DFT results

According to PBE+U, Mn6OF11 in Amm2 has a highest spin moment of any atom of 4.690 Bohr magnetons.

At the MS2 level, B1 rubidium chloride (at a pressure of 1 GPa) shows a calculated energy band gap of 5.78 eV. When RbCl (NaCl type, Fm-3m) at ambient pressure is measured, the band gap is 8.2 eV.

According to PBE+U, Fe₃Al₂O₆ in Pnnm has an E_form of -2.24 eV/atom.

According to optB88-vdW, SrAl₂SnO₆ in R32 has an average volume per atom of 10.8 Å^3/atom.

According to PW91, NiAgAl2 in R3m (+1.5% biaxial strain in the (0001) plane) (remark: doubtful) has a ΔE vs. the undeformed cell of 4.144 meV/atom.

According to PET-MAD-S 1.6 (machine-learned potential), Ti₂IrPtSi₄ in Pm has an isotropic shear modulus μ (Hill approximation) of 43.35 GPa, a polycrystalline Young's modulus (Hill) of 118.4 GPa, a VRH Poisson's ratio of 0.366, a polycrystalline longitudinal sound velocity of 4.913 km/s, a transverse sound velocity v_t of the polycrystalline aggregate of 2.259 km/s and a θ_D from the mean sound velocity of 310.4 K.

According to DFT (LDA), In₅Al₃N₈ in C2/m ((010) biaxial strain, ε = +0.5%) has a calculated energy band gap of 1.01 eV.

According to DFT (PBEsol), Hf₂SiGeO₈ in I-4 has a volumetric mass density of 8.184 g/cm3, an average nearest-neighbor distance ⟨d_NN⟩ of 1.786 Å, a lattice parameter along the a axis of 4.779 Å, a lattice parameter c of 10.41 Å and a mean distance between the hafnium site and the 8 closest atoms of 2.178 Å.

At the DFT (r2SCAN) level, B2 AuZn in Pm-3m shows an electronic density of states near the Fermi level (within about 0.2 eV) of 0.225 states/eV per atom, an average v_F of 15.88 10⁵ m/s, an isotropic shear modulus μ (Hill approximation) of 24.27 GPa, a polycrystalline Young's modulus (Hill) of 68.71 GPa, an elastic stiffness constant C11 of 145.1 GPa and an elastic stiffness constant C12 of 130.9 GPa. As measured, AuZn (Pm-3m) has a C11 of 147.4 GPa (single crystal, experiment) and a C12 of 133.9 GPa (single crystal, experiment).

According to SevenNet-l3i5 (machine-learned potential), LiCaHgAl in F-43m (remark: without LO-TO splitting) has a highest-frequency Γ mode without LO–TO splitting of 264 cm^-1.

According to DFT (PBEsol), Ga₂NAs in P3m1 ((0001) biaxial strain, ε = +1.2%) has a lattice parameter along the a axis of 3.614 Å, a lattice parameter c of 5.989 Å, a volumetric mass density of 5.598 g/cm3, an average nearest-neighbor distance ⟨d_NN⟩ of 2.098 Å, a shortest N–neighbor distance in the first coordination shell of 1.948 Å and a maximum first-shell N–neighbour separation r_max of 2.145 Å.

At the MACE-MPA-0 (machine-learned potential) level, ZrTi₃Si₄ in Pmm2 (at a pressure of 15 GPa) (remark: doubtful: it relaxed to a cell whose proportions differ from the given one's by over 8%) shows an average volume per atom of 13.8 Å^3/atom.

According to DFT (PBE), Mg₃B₂O₆ in Pnnm has a calculated lowest direct bandgap of 5.484 eV.

At the DFT (PBEsol) level, ZnSiN2 in P3m1 (remark: without LO-TO splitting) shows a highest-frequency Γ mode without LO–TO splitting of 1000 cm^-1.

At the LAK level, HgZnTe2 in P3m1 (P3m1 order with 17% unlike pairs) (remark: doubtful: it includes the strain energy of another functional's geometry) shows an E − E(P3m1 order, 33% unlike pairs) of -0.220 meV/atom.

At the DFT (PBEsol) level, LaAlSi₂O₇ in C2 (remark: doubtful) shows a direction-averaged hole mass m_h (harmonic mean) of 1.630 m0.